First-principles data

compound  symmetry  system  measured  theory  remark  result
CoSnF6  I4/m  NM calculation  CoSnF6 (R-3): volume 13.65 Å³/atom (diffraction)  DFT-PBEsol  -  atomic volume 14.4 A^3/atom
LaMnRuP2  F222  -  -  SevenNet-l3i5 (machine-learned potential)  -  G_H 33.11 GPa; VRH-averaged elastic modulus E 88.31 GPa; largest normal-mode wavenumber at the simulation cell's Brillouin-zone center 377.9 cm^-1; energy difference ΔE with respect to the I-4m2 ordered configuration -14.34 meV/atom; VRH Poisson's ratio 0.334; v_L (polycrystal) 4.388 km s⁻¹
Nb5CoZn4  P4/mmm  -  -  hybrid DFT (HSE06)  -  ΔH_f -0.10 eV/atom
Sc3Ag3ReSe8  R-3m  -  -  DFT (LDA)  -  maximum atom-resolved spin moment 1.819 μB
PbHg3Te4  Amm2  -  -  MS1  -  electronic density of states near the Fermi level (within about 0.2 eV) 0.234 states/eV per atom
ZrSnPtSe6  P3m1  -  -  DFT (LDA)  -  atomic volume 22.5 A^3/atom
Fe6Si  R-3m  -  -  MACE-MPA-0 (machine-learned potential)  -  B_0 184 GPa
Mn3Pt  Pm-3m  spin-parallel state  Mn3Pt (Pm-3m): ordered moment 3 μB (for Mn, give or take 0.3, at 77 K, by neutron diffraction, on a powder)  TM  doubtful: the cell isn't fully relaxed  electronic density of states near the Fermi level (within about 0.2 eV) 1.126 states/eV per atom; Fermi-surface average of v_F 3.563 10⁵ m/s; spin polarization near the Fermi level 13.41 %; maximum atom-resolved spin moment 0.942 μB
C4H4Cl2  P-1  -  -  HSE06+D3  -  computed bandgap 3.69 eV
Rb2K2AgAuP2  Pm  -1.5% biaxial strain in the (010) plane  -  DFT (r2SCAN)  -  strain energy E_s 2.131 meV/atom; direction-averaged in-plane stress σ_ip (positive for tension) -0.763 GPa
La8P4Se2S  C2/m  uniaxial strain ε = -1.6% along [010]  -  HSE12+SOC  -  computed bandgap 0.00 eV
NaCdF3  R3c  -  -  TASK  -  onset of the high-absorption region (α ≥ 10/μm) 7.409 eV; spectral reflectance at 589 nm 2.033 %; refractive index n (λ = 589 nm) 1.333; optical constant k at λ = 589 nm 0.000; refractive index n (λ = 193 nm) 1.450; optical constant k at λ = 193 nm 0.001